First-principles data

Formula & Space group & System & Theory & Remark & Calculated bandgap energy [eV] & experiment \\
\hline
Ca2PtNiN & No. 123 & - & MS-PBEl & - & 0.0 & - \\
Ti4SiGe3Te4 & I-42m & - & vdW-DF3-opt2 & doubtful: it relaxed to a cell whose proportions differ from the given one's by over 8% & 0.0 & - \\
CaCd3 & No. 221 & keeping the CaIn3 lattice & HSE06 & - & 0.0 & - \\
TaNbWMo & P4mm & - & HSE06 & - & 0.0 & - \\
Y2Ir6B & No. 225 & - & HSE06 & - & 0.0 & - \\
alpha-quartz SiO2 & P3221 & +1.5% uniaxial strain along [0001], other dimensions held & HSE06 & - & 7.8 & unstrained SiO2 (quartz, P3121): band gap = 9.0 eV (approximate) \\
ScAuAg2 & I4/mmm & - & MS-B86bl & - & 0.0 & - \\
ordered InP0.2As0.4Sb0.4 & No. 12 & - & PBEsol & - & 0.0 & - \\
ordered Ga0.75Al0.25N & No. 215 & +0.8% uniaxial deformation along [001] & HSE06 & - & 3.6 & Ga0.75Al0.25N (alloy, P63mc): band gap = 3.95 eV (film, 106 nm, 300 K, spectroscopic ellipsometry) \\
ordered SnS0.25Se0.5Te0.25 & No. 65 & - & HSE06 & - & 0.0 & - \\
V2CSn MAX phase & No. 194 & - & AM05 & - & 0.0 & - \\
ordered AlTe0.5Se0.5 & No. 160 & - & HSEsol & - & 1.6 & - \\
V3Cu2 & No. 139 & at p = 3 GPa & HSE06 & - & 0.0 & - \\
CdZn3W4O16 & P2 & - & PBE0-1/3 & - & 5.8 & - \\
AgCuGa2Se4 & No. 82 & at p = 6 GPa & LDA & - & 0.4 & - \\
ordered Si0.5Ge0.25Sn0.25 & No. 42 & at p = 1 GPa & WC & - & 0.0 & - \\
KAgZn3O4 & No. 8 & - & r2SCAN+D4 & - & 0.8 & - \\
Cu2MnSbS4 & No. 121 & - & rMS-RPBEl & - & 0.0 & - \\
ordered WS1.25Se0.75 & No. 156 & at p = 1.5 GPa & optB86b-vdW & - & 0.7 & - \\
ordered In0.5Ga0.5P & No. 156 & -2.25% uniaxial deformation along [1-100] & LDA & - & 0.6 & unstrained In0.5Ga0.5P (alloy, F-43m): band gap = 1.9 eV (298 K, direct, random alloy (disordered Ga/In)) \\
V2RuNiSn2 & No. 122 & keeping the Ta2RuNiSn2 lattice & HSE06 & - & 0.7 & - \\
CaLaPtCu & P3m1 & - & vdW-DF-C09 & - & 0.0 & - \\
Cd3Se2Te & No. 25 & - & evGW@r2SCAN & - & 1.4 & - \\
HfPtAg & No. 107 & - & r2SCAN & - & 0.0 & - \\